First-principles data

[r²SCAN] MgSc2SnO [P4/mmm]: calculated density = 4.260 g/cm³, average nearest-neighbor distance = 2.419 Å, lattice parameter a = 4.280 Å, c lattice constant = 5.297 Å, mean distance between the tin site and the 2 closest atoms = 2.648 Å
[GGA-PBEsol] tetragonal Zr₅Ti₃Co₂Ag₆ [I4mm], under 5 GPa: relative volume change = -3.786 %
[r2SCAN+D4] cubic CO₂ [Pa3̄], under 2 GPa: atomic volume = 12.0 Å³ per atom [experimental value: CO2 (Pa-3) at ambient pressure: volume 14.82 Å³/atom (150 K, diffraction)]
[r²SCAN] orthorhombic Ni₆Al₅Ge [Cmmm]: formation energy per atom = -0.58 eV per atom
[r²SCAN] In3Ga5Sb5As3 [Pmm2], +1.5% biaxial strain in the (100) plane, other dimensions held: strain energy Es = 4.905 meV atom⁻¹, mean in-plane stress σ∥ (positive = tensile) = 1.848 GPa
[r2SCAN+D3(BJ)] TaS2 [Fmm2], on the lattice of CrS2: DOS within ~0.2 eV of EF = 0.770 states/eV per atom, mean Fermi velocity ⟨vF⟩ = 2.804 10⁵ m/s
[r²SCAN] hexagonal BaSrCu₂Si₂ [P6̄m2]: DOS within ~0.4 eV of EF = 0.595 states/eV per atom
[r²SCAN] Ta2Mo2CN3 [P3m1], +0.5% uniaxial strain along [0001]: DOS within ~0.2 eV of EF = 0.311 states/eV per atom, strain energy Es = 0.535 meV atom⁻¹, longitudinal stress in uniaxial tension (+) or compression (−) = 3.485 GPa
[WC] monoclinic LuZnF₅ [C2/c]: calculated bandgap energy = 5.29 eV
[GGA-PBEsol] trigonal RbLiPtF₆ [P3̄1c] (remark: doubtful): conduction-band effective mass = 6.19 m_0
[MACE-MPA-0 (machine-learned potential)] orthorhombic Zn₃SeTe₂ [C222], (001) in-plane biaxial strain of -1.5%: strain energy Es = 2.552 meV atom⁻¹, mean in-plane stress σ∥ (positive = tensile) = -1.114 GPa
[GGA-PBEsol] tetragonal MgWO₄ [I4₁/a] (remark: doubtful: the cell is unstable against strain in DFT): C11 = 144.0 GPa, C12 = 96.01 GPa, C13 = 79.92 GPa, C33 = 137.9 GPa, C44 = 4.45 GPa